DFT results

Task: estimate the PBE result for CuBaOF [#129].
Answer: mean atomic volume 16.0 Å^3/atom

Q: What does GFN1-xTB (tight binding) give for MoSSe [#8] (under biaxial strain of +0.5% in the (100) plane) (remark: doubtful: it relaxed to a cell whose proportions differ from the given one's by over 8%)?
A: The mean atomic volume is 19.2 Å^3/atom.

Q: What does PBEsol give for C$_{3}$Si [#156]?
A: The mean atomic volume is 8.1 Å^3/atom.

Task: estimate the PET-OMAD-S (machine-learned potential) result for InBPSb [#25].
Answer: mean atomic volume 21.2 Å^3/atom

Task: estimate the PBEsol result for iron diboride [#62] (under biaxial strain of +1% in the (010) plane).
Answer: mean atomic volume 7.2 Å^3/atom
Measurements on unstrained FeB2 (P6/mmm) find a volume of 8.12 Å³/atom (diffraction).

Task: estimate the PET-MAD-S 1.6 (machine-learned potential) result for SnCuAg [#139].
Answer: mean atomic volume 18.4 Å^3/atom

Task: estimate the Tersoff (force field) result for SiGe$_{11}$ [#156] (uniaxially strained by -0.75% along [11$\bar{2}$0]).
Answer: mean atomic volume 22.3 Å^3/atom

Q: What does PW91 give for Al$_{2}$GaYN$_{4}$ [#156]?
A: The mean atomic volume is 12.7 Å^3/atom.

Q: What does PBE+U give for VCaBO$_{4}$ [#37]?
A: The mean atomic volume is 14.3 Å^3/atom.

Q: What does LDA give for CuI [P4/nmm]?
A: The mean atomic volume is 24.5 Å^3/atom.
Experimentally, CuI (F-43m) has a volume of 27.74 Å³/atom (diffraction).

Task: estimate the PBE result for In$_{2}$Cu$_{3}$ScO$_{6}$ [#12].
Answer: mean atomic volume 13.9 Å^3/atom

Task: estimate the CHGNet 0.3.0 (machine-learned potential) result for boron nitride [#216].
Answer: mean atomic volume 5.9 Å^3/atom
In the lab, it shows a volume of 5.91 Å³/atom (diffraction).